PET-OMat-S (machine-learned potential) gives C$_{3}$Ge$_{3}$Si$_{5}$Sn in #156 (remark: without LO-TO splitting) a top zone-centre optical mode of 792 cm⁻¹.
rev-vdW-DF2 gives SiBr4 in P21/c (+1% biaxial strain in the (100) plane) an effective mass of electrons of 0.62 m_0.
PET-OMAD-S (machine-learned potential) predicts that Ge5SSe2Te2 in Cm (-1.5% biaxial strain in the (001) plane) has a total energy per atom referenced to zero strain of 1.992 meV atom⁻¹ and a mean biaxial stress (tension positive) of -0.904 GPa.
PBE gives O$_{6}$Pb$_{2}$SbV in #38 a near-Fermi-level density of states (DOS, window half-width ≈ 0.2 eV) of 0.293 states/eV per atom, a spin polarization P close to the Fermi level of 84.10 % and a maximum local spin moment of 1.375 μ_B.
PBE gives CsNbO$_{6}$W in #74 an atomic volume of 16.0 Å3/atom.
MACE-MPA-0 (machine-learned potential) predicts that RuO2 in I41/amd has an atomic volume of 12.5 Å3/atom. Experimentally, RuO2 (P42/mnm) has a volume of 10.46 Å³/atom (diffraction).
optB88-vdW gives Pb2HfNbO6 in No. 123 (-0.75% biaxial strain in the (001) plane) a near-Fermi-level density of states (DOS, window half-width ≈ 0.2 eV) of 0.381 states/eV per atom and a mean biaxial stress (tension positive) of -2.714 GPa.
r²SCAN predicts that AlC$_{3}$Ti$_{2}$W$_{2}$ in #156 (-1% uniaxial strain along [0001]) has an atomic volume of 11.9 Å3/atom.
PET-OMat-S (machine-learned potential) predicts that SiV in #216 has a formation energy of 0.99 eV atom⁻¹.
PBEsol gives CsRbGe2Cl6 in Pm (remark: without LO-TO splitting) a top zone-centre optical mode of 314 cm⁻¹.
rVV10 gives MoTe$_{4}$W in #12 (remark: doubtful) an effective mass of electrons of 0.53 m_0.
PBE gives Ga$_{3}$In$_{5}$ in #12 a N(E$_{F}$) of 0.417 states/eV per atom.
EAM (force field) gives CoCuPt$_{2}$ in #47 an atomic volume of 12.8 Å3/atom.
MACE-MPA-0 (machine-learned potential) predicts that Fe$_{5}$Pt$_{2}$Ru in #65 has a lowest zone-centre optic mode frequency (negative when imaginary) of 81.60 cm⁻¹.
MACE-MPA-0 (machine-learned potential) gives AlInS$_{3}$ in #155 a lowest zone-centre optic mode frequency (negative when imaginary) of 79.90 cm⁻¹.
LDA predicts that Ag$_{5}$NiSn$_{2}$ in #25 (+2% uniaxial strain along [100]) has an atomic volume of 16.7 Å3/atom.